crystal	symmetry	case	theory	remark	result	experimental value
Ir1 Ru7 Si8	Fmmm, orthorhombic	neutral Si vacancy (next to 2 Ir and 6 Ru), 32-atom cell	r2SCAN	-	average outward displacement of the defect's nearest neighbors 0.038 angstrom; largest displacement magnitude among host-lattice atoms 0.101 angstrom	-
ZnGa4As4S	R3m	(11-20) surface, 4.0 Å film	r2SCAN	-	surface energy per unit area 0.53 J/m2	-
Ag1 Hf1 Zr1	I4mm, tetragonal	Na incorporated on the Zr sublattice, 1 in 9	HSE06	-	substitution energy E_sub 2.44 eV	-
Ge3 Ta2 Ti3	P63/mcm, hexagonal	neutral Ta vacancy, 32-atom cell, from the pure elements	PET-OMat-S (machine-learned potential)	-	defect formation energy 1.38 eV	-
Al1 Fe4 Si2 V1 (11-20)	R-3m, rhombohedral	5.9 Å film	WC	doubtful: it includes the strain energy of another functional's geometry	surface energy per unit area 2.91 J/m2	-
Br1 K1 O3 (11-20)	R3m, rhombohedral	8.9 Å film	r2SCAN	-	CBM depth below vacuum 2.28 eV	-
Al4 Co1 Pt1 Ru2	Cmmm, orthorhombic	neutral Co vacancy, 32-atom cell	r2SCAN	-	electronic density of states near the Fermi level (within about 0.4 eV) 0.409 states/eV per atom; near-EF spin polarization -10.86 %; net magnetic moment of the simulation cell (spin only) 1.666 μ_B; highest spin magnetic moment among all atomic sites 0.878 μ_B	-
S1 Zr1	P4/nmm, tetragonal	-	LDA	-	electronic density of states near the Fermi level (within about 0.4 eV) 0.621 states/eV per atom	-
Cu1 Li5 O4	C2/m, monoclinic	-	WC	-	calculated electronic band gap 1.16 eV	-
TiO2-II	Pbcn, orthorhombic	-	GW (G0W0@r2SCAN)	-	calculated electronic band gap 4.13 eV	TiO2 (Pbcn): optical gap = 3.18 eV (nanostructure, roughly, taken as an indirect gap, at an unstated temperature, by EELS and diffuse reflectance, on a nanocrystalline powder)
Cr3 O8 Zn2 (100)	C2/m, monoclinic	4.7 Å film	PBEsol	-	vacuum work function 5.00 eV	-
Nb1 Si6 Ti2 (001)	C222, orthorhombic	19.7 Å film	r2SCAN	-	electronic density of states near the Fermi level (within about 0.2 eV) 0.415 states/eV per atom	-
Co3 Fe1 Ge6 Mn6	P312, trigonal	-	MACE-MPA-0 (machine-learned potential)	-	polycrystalline shear wave velocity 2.875 km s⁻¹; elastic-constant Debye temperature TD 404.8 K	-
C1 Mn2 Sc2 Si2	I4/mmm, tetragonal	-	PET-OMat-S (machine-learned potential)	-	formation enthalpy -0.61 eV/atom	-
Fr1 Li1 Mg1 Te2	I-4m2, tetragonal	neutral Mg vacancy, 25-atom cell	r2SCAN	-	average outward displacement of the defect's nearest neighbors -0.066 angstrom; largest displacement magnitude among host-lattice atoms 0.091 angstrom	-
C2 O1 Sc8	C2/m, monoclinic	-	SevenNet-0 (machine-learned potential)	-	bulk elastic modulus 109 GPa	-
HfMnIr2	Fm-3m	neutral Hf vacancy, 32-atom cell	r2SCAN	-	electronic density of states near the Fermi level (within about 0.4 eV) 0.415 states/eV per atom; near-EF spin polarization 53.43 %; net magnetic moment of the simulation cell (spin only) 37.74 μ_B; highest spin magnetic moment among all atomic sites 4.130 μ_B	-
Pd5 Se1 (010)	C2/m, monoclinic	6.5 Å film	r2SCAN	-	electronic density of states near the Fermi level (within about 0.2 eV) 0.810 states/eV per atom	-
Cd4 S1 Se2 Te1	Pma2, orthorhombic	Al incorporated on the Cd sublattice (next to 1 S, 1 Se and 2 Te), 1 in 16	PBEsol	-	substitution energy E_sub 0.21 eV	-
VAgGa	P4/nmm	Ti substituting for V, 1 in 8	r2SCAN+SOC	-	electronic density of states near the Fermi level (within about 0.4 eV) 0.475 states/eV per atom	-
As1 Mg1 Pd2 (001)	Cmcm, orthorhombic	10.8 Å film	r2SCAN	-	surface energy per unit area 1.36 J/m2	-
Nb1 Sn1 Ti2	P4/mmm, tetragonal	Hf incorporated on the Ti sublattice, 1 in 16	r2SCAN+SOC	doubtful: it includes the strain energy of another functional's geometry	substitution energy E_sub 0.26 eV	-
Au8 Ti1	I4/mmm, tetragonal	Cu incorporated on the Au sublattice (next to 11 Au and 1 Ti), 1 in 24	HSE06	-	electronic density of states near the Fermi level (within about 0.4 eV) 0.478 states/eV per atom	-
B1 Cs3 P2 (110)	C2/c, monoclinic	6.6 Å film	PBEsol	-	ionization potential 2.36 eV	-
half-Heusler ZrNiGe	-	-	rVV10	-	conduction-band effective mass 0.67 m_0	-
Pb2 Se1 Te1 (010)	C2/m, monoclinic	11.1 Å film	BEEF-vdW	-	CBM depth below vacuum 4.46 eV	-
2H-SnS2	P-3m1	-	HSEsol	-	calculated widest DOS gap near the Fermi level EF 2.292 eV; calculated gap between the highest occupied and lowest unoccupied levels 2.292 eV	band gap = 2.2 eV (n-type)
Al1 Ta3	Pm-3n, cubic	Nb incorporated on the Ta sublattice, 1 in 24	PBEsol	-	substitution energy E_sub -0.11 eV	-
NbVInC	P-3m1	-	HSE12	-	electronic density of states near the Fermi level (within about 0.4 eV) 0.359 states/eV per atom	-
Cd3ZnSTe3	R3m	(11-20) surface, 4.4 Å film	LDA	doubtful: it includes the strain energy of another functional's geometry	surface energy per unit area 0.34 J/m2	-
Cu1 Hf1 Ir1 Sc1	F-43m, cubic	Ti incorporated on the Hf sublattice, 1 in 8	r2SCAN+SOC	-	electronic density of states near the Fermi level (within about 0.4 eV) 0.605 states/eV per atom	-
Au2 In6 Sn1 (10-10)	P-3m1, trigonal	4.0 Å film	HSE06	doubtful	electronic density of states near the Fermi level (within about 0.2 eV) 0.445 states/eV per atom	-